Simulation summary

optB86b-vdW gives a 2D form of Sn₃S₂Se₄ (Cm) (1L) a calculated smallest direct gap of 0.811 eV.
DFT-LDA predicts that a (010) surface slab of tantalum tungsten silicide TaWSi₄ (film thickness ca. 8 Å, Miller indices {001} in the underlying tetragonal lattice, As substitution at the outermost Si positions) has a work function φ of 4.9 eV.
GGA-PBEsol gives AgCrSeTe (R3m) a formation enthalpy of 0.1 eV atom⁻¹.
GGA-PBE gives BaSrZrSnO₆ (I4̄) (remark: doubtful: the cell and its end members may not have kept one structure) an excess enthalpy over a mechanical mixture of I4/m Sr₂ZrSnO₆ and I4/m Ba₂ZrSnO₆ of 7.807 meV/atom.
GGA-PBE predicts that gold incorporated on the rhodium sublattice in intermetallic Li₂RhGa (F4̄3m) (1/8 substitution) has an electronic DOS in a window of about ±0.4 eV centered on the Fermi energy of 0.350 states/eV per atom.
GGA-PBEsol gives LiCuS (P42/mmc) a C13 of 55.87 GPa, a C33 of 122.0 GPa and a C44 of 44.54 GPa.
PBE+D3(BJ) predicts that bromine incorporated on the selenium sublattice (next to 3 Mo) in MoVS₂Se₂ (P3m1) (1/8 substitution) has an a-axis lattice constant of 3.209 Å, a c of 12.07 Å, a ⟨d⟩ from the doped site to its 3 NNs of 2.578 Å and a per-atom volume change ΔV/V_0 of -0.874 %.
GGA-PBE gives a (001) slab of rutile-type iridium oxide (thickness t = 7.9 Å) (remark: doubtful: it includes the strain energy of another functional's geometry) a surface energy γ of 2.5 J/m^2.
Experimentally, InSb (F-43m) has an electron affinity of 4.57 eV. r²SCAN predicts that a (101̄0) slab of wurtzite indium antimonide (P6₃mc) (thickness t = 4.0 Å) has an electron affinity of 3.6 eV.
Stillinger-Weber (force field) gives ordered Cd₀.₅Hg₀.₅Te₀.₈₇₅Se₀.₁₂₅ (P3m1) an average volume per atom of 33 A^3/atom.
GGA-PBE gives a neutral silicon-on-germanium antisite (next to 3 Ge and 1 Si) in ordered Ge₀.₇₅Si₀.₂₅ (P3m1) (36-atom simulation cell, Ge-rich chemical potentials) a formation energy of -0.1 eV.
MACE-MPA-0+D3(BJ) (machine-learned potential) predicts that the (001) surface of rock-salt MgSe (Fm-3m) (8.2 Å film) has a surface energy γ of 0.6 J/m^2.
WC predicts that ScInAl6N8 (Cm) has a calculated band gap of 2.7 eV.
Experiment gives ZrO2 (phase not stated) an electron affinity of 2.07 eV. GGA-PBE gives a (100) slab of ferroelectric orthorhombic zirconia (thickness t = 8.0 Å) (remark: doubtful: the cells may differ in a second way, such as a distortion that only some of them made, so their differences needn't come from the stated change) an electron affinity of 3.4 eV.
DFT-LDA predicts that boron incorporated on the carbon sublattice (next to 4 Si) in ordered Ge₀.₅SiSn₀.₅C (P3m1) (1/8 substitution) has an electronic DOS in a window of about ±0.4 eV centered on the Fermi energy of 0.076 states/eV per atom.
GGA-PBEsol gives a (110) surface slab of intermetallic NiFe (ca. 10 Å thick, outermost iron exchanged for aluminum) a mean nearest-neighbour (NN) spacing of 2.453 Å, a thickness between the outermost atoms of 8.877 Å and a substituent–host NN distance in the slab of 2.486 Å.
r²SCAN gives ordered YIn₀.₅Ga₄.₅N₆ (P1) a calculated band gap of 1.8 eV.
GGA-PBE predicts that Cu2Al3 (R-3m) has an electronic DOS in a window of about ±0.2 eV centered on the Fermi energy of 0.329 states/eV per atom.
GGA-PBEsol predicts that a (001) slab of YNbO₄ (yttrium niobate) (P2/c) (thickness t = 10.5 Å) has an electron affinity of 3.7 eV.
r²SCAN+D3(BJ) gives a 2D form of ordered In₀.₅Ga₀.₅S₀.₅Se₀.₅ (P6₃mc) (1L) a formation enthalpy of -0.7 eV atom⁻¹.
GGA-PBEsol gives lead incorporated on the antimony sublattice in NaSb₃F₁₀ (P6₃) (1/6 substitution) a total magnetic moment per cell of 0.999 μB and a largest local spin magnetic moment μ_spin of 0.279 μB.
In the lab, WO3 (phase not stated) shows a band gap of 2.7 eV (indirect, approximate). SCAN gives WO3 (Pm-3m) a calculated largest spacing between adjacent energy levels near the Fermi level of 0.799 eV and a calculated occupied-unoccupied gap of 0.799 eV.
r²SCAN+rVV10 predicts that calcium incorporated on the cadmium sublattice in β-CdH₂O₂ (1/9 substitution) has an a-axis lattice constant of 3.513 Å, a c of 4.585 Å, a ⟨d⟩ from the doped site to its 6 NNs of 2.331 Å and a per-atom volume change ΔV/V_0 of 0.874 %.
HSE gives a 2D form of InS (indium monosulfide) (P6₃/mmc) (3 ML) a VBM depth below vacuum of 6.4 eV.
r²SCAN gives Sn₄GeCSi₁₀ (Cm) a calculated band gap of 0.0 eV.
GGA-PBEsol predicts that the barium tantalum tin oxide Ba₂TaSnO₆ (Fm3̄m) (remark: doubtful: the cell and its end members may not have kept one structure) has an excess enthalpy over a mechanical mixture of Pm3̄m BaSnO₃ and Pm3̄m BaTaO₃ of 14.72 meV/atom.
GGA-PBEsol predicts that antimony incorporated on the nickel sublattice in rock-salt nickel oxide (1/16 substitution) (remark: not the ground state) has an electronic DOS in a window of about ±0.4 eV centered on the Fermi energy of 0.738 states/eV per atom, a spin polarisation in the vicinity of the Fermi level of -36.69 %, a total magnetic moment per cell of 23.5 μB and a largest local spin magnetic moment μ_spin of 1.336 μB.
GGA-PBEsol predicts that the scandium manganese silicide ScMnSi (P6̄2m) has an electronic DOS in a window of about ±0.4 eV centered on the Fermi energy of 0.628 states/eV per atom, a spin polarisation in the vicinity of the Fermi level of -25.26 % and a largest local spin magnetic moment μ_spin of 2.126 μB.
GGA-PBEsol predicts that ordered CaGeSe₁.₅Te₁.₅ (Cm) has an average volume per atom of 28 A^3/atom.
PBE+D3(BJ) predicts that cadmium incorporated on the gallium sublattice (next to 1 Ga and 3 Te) in ordered GaTe₀.₅Se₀.₅ (P6̄m2) (1/16 substitution) has an a-axis lattice constant of 3.938 Å, a c of 16.36 Å, a ⟨d⟩ from the doped site to its 4 NNs of 2.713 Å and a per-atom volume change ΔV/V_0 of -0.308 %.
Measurements on the (110) surface of ZnSe (F-43m) find an electron affinity of 4.12 eV ((110) face, photoemission ionisation energy minus band gap). GGA-PBEsol predicts that a (110) slab of cubic zinc selenide (thickness t = 8.1 Å) has an electron affinity of 3.8 eV.
revPBE+D3(BJ) gives a (112̄0) slab of Cd₂AsCl (P3m1) (thickness t = 8.9 Å) an electron affinity of 4.2 eV.